{"formula": "Hf2ZrSiC4", "sg": "P3m1", "case": "P3m1 order with 20% unlike pairs", "xc": "HSE06", "atomic volume [Å^3/atom]": 14.6}
{"formula": "rhombohedral ordered BaGa0.5Al0.5", "sg": "R3m", "xc": "PBEsol", "atomic volume [Å^3/atom]": 38.4}
{"formula": "hexagonal MgHCl", "sg": "P6_3/mmc", "case": "+0.75% (11-20) biaxial strain", "xc": "PET-OMat-S (machine-learned potential)", "atomic volume [Å^3/atom]": 20.3}
{"formula": "Tl-2212 (Ba2CaCu2Tl2O8)", "xc": "PBEsol", "atomic volume [Å^3/atom]": 14.5, "lab value": "volume = 14.52 Å³/atom (diffraction)"}
{"formula": "Hf9Ni11", "sg": "I4/m", "xc": "r²SCAN", "atomic volume [Å^3/atom]": 15.4}
{"formula": "InAlN2", "sg": "P3m1", "xc": "PBEsol", "atomic volume [Å^3/atom]": 12.9}
{"formula": "orthorhombic Cd5Cu", "sg": "Cmmm", "case": "at 4 GPa", "xc": "r²SCAN", "atomic volume [Å^3/atom]": 18.6}
{"formula": "B1 CdS", "case": "at 2.5 GPa", "xc": "r²SCAN", "atomic volume [Å^3/atom]": 19.8, "lab value": "CdS (F-43m) at ambient pressure: volume = 24.81 Å³/atom (diffraction)"}
{"formula": "cubic MnCo2Ge", "sg": "Fm-3m", "case": "-0.8% (001) biaxial strain", "xc": "BLYP", "atomic volume [Å^3/atom]": 12.3}
{"formula": "tetragonal CBrN", "sg": "P4/nmm", "xc": "PET-MAD-S 1.6+D3(BJ) (machine-learned potential)", "atomic volume [Å^3/atom]": 23.0}
{"formula": "rhombohedral NaLi3Au4Br8", "sg": "R-3m", "xc": "PBEsol", "atomic volume [Å^3/atom]": 27.7}
{"formula": "IrCoAl2", "sg": "P4/mmm", "xc": "PBEsol", "atomic volume [Å^3/atom]": 12.4}
{"formula": "Sr2MgAl7", "sg": "P-4m2", "xc": "OFR2", "atomic volume [Å^3/atom]": 22.5}
{"formula": "chalcopyrite CuGaS2", "sg": "I-42d", "xc": "PBEsol", "atomic volume [Å^3/atom]": 18.3, "lab value": "volume = 18.75 Å³/atom (diffraction)"}
{"formula": "orthorhombic Ga2Sn4BiAs", "sg": "Aem2", "case": "+3.6% (001) biaxial strain", "xc": "PET-OMat-S (machine-learned potential)", "atomic volume [Å^3/atom]": 33.9}
{"formula": "tetragonal LiZnBN2", "sg": "I-4m2", "xc": "PET-OMAD-S (machine-learned potential)", "atomic volume [Å^3/atom]": 12.0}